Simulation summary

rhombohedral Mg$_2$SnGeO$_6$ (R3)
functional: rigid-ion Morse (force field)
transverse speed of sound in a polycrystal: 3.885 km/s
elastic Debye temperature: 586.5 K

LiBeAs (P4/nmm), (100) surface, 11.2 Å film
functional: GGA-PBEsol
ionization energy: 4.16 eV

zinc-blende FeN (F-43m)
functional: GGA-PBEsol
lattice constant a: 4.175 Å
density: 6.375 g/cm³
mean distance to the nearest neighbour: 1.808 Å
shortest distance between two atoms: 1.808 Å
experiment: a = 4.33 Å (γ″, zincblende)

tetragonal LaSi$_2$TaO$_8$ (I-4m2), neutral Si vacancy (V$_{\mathrm{Si}}$) (site 2 of 2), calculated in a cell of 48 atoms
functional: r²SCAN
mean outward shift of the defect site's first shell of neighbours: -0.170 Å
largest shift of a host atom: 0.466 Å

alpha-MgCl2 (R-3m), sheet, 4 layers
functional: PBE+D3(BJ)
ionization energy: 8.06 eV

In2PSb (R3m), (11-20) surface, 8.8 Å film
functional: GGA-PBE
computed smallest direct gap: 0.946 eV

tetragonal CdZn$_4$Se$_5$(100) surface (I-4m2), 8.0 Å thin film
functional: PBEsol+D3(BJ)
remark: doubtful: it includes the strain energy of another functional's geometry
surface energy: 0.65 J/m2

rhombohedral InTe (R3m)
functional: PBE+D3(BJ)
computed band gap: 0.25 eV
experiment: InTe (tetragonal TlSe-type, I4/mcm): band gap = 0.4 eV (77 K, scanning tunnelling spectroscopy)

hexagonal Nb$_2$BP(11-20) surface (P6$_3$/mmc), 5.0 Å thin film
functional: PET-MAD-S 1.6 (machine-learned potential)
surface energy: 2.97 J/m2

hexagonal CaEu(11-20) surface (P-6m2), 9.7 Å thin film
functional: GGA-PBE
net magnetic moment: 3.73 μB/atom

BeZnSe2 (R3m), neutral Zn vacancy, 28-atom cell
functional: r²SCAN
computed widest gap near the Fermi level: 2.890 eV
computed gap between filled and empty levels: 0.000 eV

monoclinic MgZnCl$_4$ (C2/m)
functional: PBE+D3(BJ)
mean electron effective mass: 0.47 m_e

trigonal Ga$_2$AlAs$_3$(11-20) surface (P3m1), 8.0 Å thin film
functional: WC
remark: doubtful: it includes the strain energy of another functional's geometry
surface energy: 0.75 J/m2

N-melilite La$_2$Si$_3$N$_4$O$_3$(100) surface, 11.7 Å thin film
functional: GGA-PBEsol
electron affinity: 2.19 eV

monoclinic HfTiSi$_4$ (P2/c)
functional: PET-OMat-S (machine-learned potential)
bulk modulus: 133 GPa

Sc3Pb (I4/mmm), (100) surface, 6.5 Å film
functional: r²SCAN
work function: 3.54 eV

triclinic Sn$_2$GeSiO$_8$ (P-1)
functional: SevenNet-l3i5+D3(BJ) (machine-learned potential)
shear modulus (Hill average): 115.2 GPa
Young's modulus (Hill average): 290.4 GPa
highest zone-centre vibration of the computed cell: 798.3 cm⁻¹
energy of mixing from Ge3SiO8 and Sn3SiO8 in the C2/m structure: 15.00 meV/atom

orthorhombic InGaAl2P3As (Pmm2)
functional: PET-OMat-S (machine-learned potential)
shear modulus (Hill average): 39.89 GPa
Young's modulus (Hill average): 100.7 GPa
energy of mixing from Ga2Al2P3As and In2Al2P3As in the Pmm2 structure: -0.469 meV/atom

Zn5S2Se2Te (I-4m2)
functional: Stillinger-Weber (force field)
bulk modulus: 84 GPa

SnGeO4, (010) film, about 7 Å thick (on the ordered crystal's own axes), with S for the outermost O
functional: GGA-PBEsol
mean distance to the nearest neighbour: 1.985 Å
height between the outermost atoms: 8.724 Å
distance from a replaced site to the nearest atom of the rest of the film: 2.236 Å

Zn4SSeTe2 (Amm2), V_{Te}× defect, 32-atom cell
functional: HSE06@PBE
computed widest gap near the Fermi level: 1.834 eV
computed gap between filled and empty levels: 1.834 eV

PtGe2 (Pnnm), (110) surface, 12.7 Å film
functional: GGA-PBEsol
surface energy: 1.03 J/m2

quartz (SiO$_2$) (P3$_2$21), (0001) slab, 7.3 Å thin film
functional: TPSS
remark: doubtful: it includes the strain energy of another functional's geometry
surface energy: 2.35 J/m2
experiment: SiO2 (quartz, P3121): mean surface energy = 0.78 J/m² (powder)

trigonal WMoS$_3$Te (P3m1)
functional: SCAN
computed widest gap near the Fermi level: 0.278 eV
computed gap between filled and empty levels: 0.278 eV